Calculated properties

Compound  Space group  Theory  Remark  Calculated energy gap [eV]  observed
BaSrTiO4  P4/nmm  r2SCAN  -  2.38  -
CaYNiGa3  Cm  r2SCAN  -  0.00  -
(AsH3)(H2S)7(As4S4)4  P1  an optimally tuned hybrid with spin-orbit coupling  -  3.37  -
CrVO4-type VPO4  Cmcm  HSE06  -  3.18  -
Ta3W2Au4  I4/mmm  r2SCAN  -  0.00  -
β-potassium ditelluride  -  r2SCAN+rVV10  -  0.94  -
Sr8Bi3SbO18  P-1  HSE06  -  2.11  -
aluminum orthoborate  Pnma  HSE06  -  7.61  -
TaSbO4F2  P-3m1  HSE06  -  4.92  -
TaReO6  P1  r2SCAN  -  1.67  -
Pt2NiAl  I4/mmm  r2SCAN+rVV10  -  0.00  -
silicon carbide  Pnnm  HSE06  -  3.23  SiC (2H, P63mc): band gap = 3.3 eV (298 K, indirect, approximate)
CsAl2Ti2F15  R-3c  r2SCAN  -  5.53  -
AlF3  Fd-3m  HSE06  -  10.37  AlF3 (R-3c): band gap = 11.0 eV (approximate value)
HoIr2P2  P-3m1  r2SCAN  4f levels left out  0.00  -
ZnRh4O8  Imm2  HSE06  -  0.53  -
Na3As  P63/mmc  HSE06  -  0.78  -
FeRu3Al4  Im-3m  r2SCAN  -  0.00  -
ordered GaSb0.5P0.5  I-42d  evGW0  -  1.79  -
chalcopyrite zinc germanium arsenide  -  G0W0 with spin-orbit coupling  -  0.95  band gap = 1.15 eV (chalcopyrite, 300 K)
NaLa2FeO6  P21/c  r2SCAN+U  -  1.61  -
RhTe2  Pa-3  r2SCAN+rVV10  -  0.00  band gap = 0 eV (pyrite type, a metal, no gap)
AcCu8In7O16  P2/m  HSE06  -  1.84  -
La5V2O12  C2  r2SCAN+U  -  1.47  -
Sr2WO5  Pnma  r2SCANh  -  4.20  Sr2WO5 (Pna21): band gap = 4.0 eV (powder, UV-vis diffuse reflectance)
FeSi-type cobalt monosilicide  -  PBEsol  -  0.00  -
IrSnAs  Pmn21  HSE06  -  0.19  -
Cu3ZnAl2Si5AsP12  I-4  DD-r2SCANH with spin-orbit coupling  -  1.36  -
TlP  F-43m  r2SCAN  -  0.00  -
LiLuF4  I41/a  HSE06  -  10.07  band gap = 10.4 eV (scheelite, single crystal)
W9Si18N36F  P-6m2  r2SCAN  -  0.00  -
HgZn2Be2S5  P21  HSE06  -  3.36  -